## CaRuSb2Te6 in P-1
r2SCAN results
V/N: 33.1 Å³ per atom

## LaNbSn2 in Amm2
r2SCAN results
V/N: 26.9 Å³ per atom

## MgSi3 in P21/c
r2SCAN results
V/N: 20.5 Å³ per atom

## ZnNi3FeRuO8 in R3m
r2SCAN+U results
V/N: 10.5 Å³ per atom

## NaMnO2 in I41/amd
r2SCAN+U results
V/N: 10.6 Å³ per atom
experiment: NaMnO2 (C2/m): volume = 10.70 Å³/atom (diffraction)

## B2S3 in C2
r2SCAN results
V/N: 23.0 Å³ per atom
experiment: B2S3 (P21/c): volume = 20.04 Å³/atom (diffraction)

## La2Ni2Se5 in C2
r2SCAN+rVV10 results
V/N: 21.8 Å³ per atom

## Ti7Ge in Pnma
r2SCAN results
V/N: 16.9 Å³ per atom

## CoPd2ZrO6 in C2/m
r2SCAN+U results
V/N: 11.4 Å³ per atom

## Ba3Ni2SeO9 in P3m1
r2SCAN+U results
V/N: 13.3 Å³ per atom

## GaGe3N5 in Pna21
r2SCAN results
V/N: 12.3 Å³ per atom

## SrAg2SnO4 in C2/m
r2SCAN results
V/N: 16.6 Å³ per atom

## VCrGe2 in Cmmm
r2SCAN results
V/N: 16.4 Å³ per atom

## Zr2MoO7 in P21/c
r2SCAN+rVV10 results
V/N: 11.9 Å³ per atom

## NaGaS2 in I-42d
r2SCANh results
V/N: 22.7 Å³ per atom

## MgBeTe2 in P3m1
r2SCAN+rVV10 results
V/N: 25.4 Å³ per atom

## TaVSbTe6 in P-1
r2SCAN+rVV10 results
V/N: 30.0 Å³ per atom

## AgTiVO5 in P-1
r2SCAN results
V/N: 12.2 Å³ per atom

## LiCa3OsO6 in R-3c
HSE06 results
V/N: 12.1 Å³ per atom
experiment: volume = 12.17 Å³/atom (290 K, diffraction)

## Fr2BiCu3F11 in Cm
r2SCAN+U results
V/N: 17.5 Å³ per atom

## Ag2ZnSiO4 in Pc
r2SCAN results
V/N: 13.0 Å³ per atom
experiment: volume = 12.98 Å³/atom (diffraction)

## MgIrAs2Se6 in P21
r2SCAN+rVV10 results
V/N: 22.9 Å³ per atom

## RbTlI4 in Pnna
HSE06 results
V/N: 51.1 Å³ per atom

## AgBi2SbO6 in P-1
r2SCAN+rVV10 results
V/N: 14.4 Å³ per atom

## HfAl3Si in Immm
r2SCAN results
V/N: 16.8 Å³ per atom

## GaO in Pbca
r2SCAN+rVV10 results
V/N: 14.1 Å³ per atom

## HfZn3 in Cmcm
r2SCAN results
V/N: 15.7 Å³ per atom

## Nb33B6N14 in P321
r2SCAN results
V/N: 13.0 Å³ per atom

## LaGaO2 in P21
r2SCAN results
V/N: 16.6 Å³ per atom

## ScVO3 in P63mc
r2SCAN+U results
V/N: 11.3 Å³ per atom

## NiPtGeO5 in Cc
r2SCAN+U results
V/N: 10.3 Å³ per atom

## YTiN in Pmmn
r2SCAN results
V/N: 17.1 Å³ per atom